Calculated properties

When a (010) slab of Sc2Ni2Zn (film thickness ~8 Å, plane indexed on the ordered lattice, Ir replacing the outermost Ni atoms) is calculated with DFT-HSE06, the computed VBM–CBM gap is 0.00 eV.

When a (110)-oriented SrBiBS4 surface [C2/m, monoclinic] (11.2 Å thick) is calculated with r²SCAN+D3(BJ)-ATM+SOC, the computed VBM–CBM gap is 1.97 eV.

When FrNa2P [Pmmn, orthorhombic] is calculated with DFT-r2SCAN, the computed VBM–CBM gap is 0.43 eV.

We ran HSE06+D3(BJ) on a sheet of Sb2S2Te [R3m] (2 layers) and found that its computed VBM–CBM gap is 0.52 eV.

When a (0001) slab of Zr3In (approx. thickness 10 Å, Sn instead of the outermost In) is calculated with DFT-r2SCAN, the computed VBM–CBM gap is 0.00 eV.

We ran HSEsol on Zr2PbC [P63/mmc, hexagonal] and found that its computed VBM–CBM gap is 0.00 eV.

When the (10-10) surface of LaScNi2Sn2 [P-3m1] (7.6 Å film) is calculated with HSE03, the computed VBM–CBM gap is 0.00 eV.

We ran PBEsol+DMFT on HfW2RuO8 [Cmm2, orthorhombic] and found that its computed VBM–CBM gap is 0.00 eV.

We ran DFT-r2SCAN on a (100) slab of Hf3Si (approx. thickness 11 Å, Zr instead of the outermost Hf) and found that its computed VBM–CBM gap is 0.00 eV.

We ran HSE12s on In2Te [Cmcm, orthorhombic] and found that its computed VBM–CBM gap is 0.00 eV.

When a sheet of TaSn3S2Se6 [P2/m] (2 layers) is calculated with HSE06+D3(BJ), the computed VBM–CBM gap is 0.00 eV.

When bulk Ti2Co (Fd-3m) is measured, the band gap is 0 eV (a metal, no gap). We ran DFT-HSE06 on a (001)-oriented Ti2Co surface [I4/mmm, tetragonal] (9.5 Å thick) and found that its computed VBM–CBM gap is 0.00 eV.

When TbB6 [Pm-3m, cubic] is calculated with PBEsol+SOC, the computed VBM–CBM gap is 0.00 eV.

When a (001)-oriented Rb2TcBr2I4 surface [C2/m, monoclinic] (12.6 Å thick) is calculated with DFT (LDA), the computed VBM–CBM gap is 0.00 eV.

We ran rVV10 on a free-standing 2D crystal of TiNbSe [P4/nmm, tetragonal] (1 monolayer) and found that its computed VBM–CBM gap is 0.00 eV.

When a (101) slab of CoIn2 (approx. thickness 8 Å, Ir instead of the outermost Co) is calculated with DFT-HSE06, the computed VBM–CBM gap is 0.00 eV.

When the (11-20) surface of MnFe [P-6m2] (8.5 Å film) is calculated with DFT-r2SCAN, the computed VBM–CBM gap is 0.00 eV.

We ran HSE03+SOC on a (11-20)-oriented WMo2CrN4 surface [P-6m2, hexagonal] (7.0 Å thick) and found that its computed VBM–CBM gap is 0.00 eV.

When a (010)-oriented RbLiO surface [Pnma, orthorhombic] (8.7 Å thick) is calculated with DFT-HSE06, the computed VBM–CBM gap is 2.44 eV.

We ran DFT-HSE06 on a (101)-oriented La2Ni2O5 surface [P42/m, tetragonal] (8.3 Å thick) and found that its computed VBM–CBM gap is 2.57 eV.

When Ti2NbWCo2 [I4/mmm, tetragonal] is calculated with DFT-HSE06, the computed VBM–CBM gap is 0.00 eV.

We ran HSEsol on the (001) surface of TiNbSi4 [C2/m] (14.3 Å film) and found that its computed VBM–CBM gap is 0.00 eV.

When a (110)-oriented Y2SbTe surface [P4/mmm, tetragonal] (9.2 Å thick) is calculated with r²SCAN+SOC, the computed VBM–CBM gap is 0.00 eV.

We ran vdW-DF3-opt2 on a (11-20)-oriented BaSc2S3 surface [P-3m1, trigonal] (9.5 Å thick) and found that its computed VBM–CBM gap is 0.00 eV.

When a (110)-oriented Y8Zn2In surface [C2/m, monoclinic] (14.4 Å thick) is calculated with r²SCAN+rVV10, the computed VBM–CBM gap is 0.00 eV.

Experiment gives SrSnO3 (Pnma) a band gap of 4.1 eV. We ran SCAN on SrSnO3 [Imma, orthorhombic] and found that its computed VBM–CBM gap is 2.39 eV.

When Sb4STe5 [C2/m] is calculated with rSCAN (remark: doubtful: the gap is so narrow that the bands may be crossed or inverted), the computed VBM–CBM gap is 0.10 eV.

When Co2NiCu [R3m, rhombohedral] is calculated with PBEsol+DMFT, the computed VBM–CBM gap is 0.00 eV.

We ran HSEsol on Mo2AsP [Pmc21, orthorhombic] and found that its computed VBM–CBM gap is 0.00 eV.

When ZnCd3Ge2Pb2As8 [C2] is calculated with AM05, the computed VBM–CBM gap is 0.00 eV.

We ran r²SCAN50 on In3ScO6 [R-3, rhombohedral] and found that its computed VBM–CBM gap is 6.70 eV.

When ZrW2Mo3N6 [P312, trigonal] is calculated with DFT-HSE06, the computed VBM–CBM gap is 0.00 eV.